DFT results

Formula; Symmetry; Case; Theory; Result; expt.
Heusler MnCo2Si; Fm-3m; -; DFT-LDA; energy of formation -0.41 eV/atom; formation enthalpy -169 kJ/mol (at 298 K, by direct synthesis calorimetry)
V6MoFe; P4/mmm; +2.4% biaxial strain parallel to (001); r²SCAN; "lattice constant a 4.280 Å; lattice constant c 5.851 Å; density 7.086 g/cm³; mean distance to the nearest neighbour 2.581 Å; shortest distance from V to its first shell of neighbours 2.570 Å; longest distance from V to its first shell of neighbours 3.027 Å"; -
Zn4HgSeTe4; I4mm; -; GGA-PBEsol; energy of formation -0.18 eV/atom; -
cadmium tin diphosphide; P-4m2; -; GGA-PBEsol; bulk modulus 65 GPa; -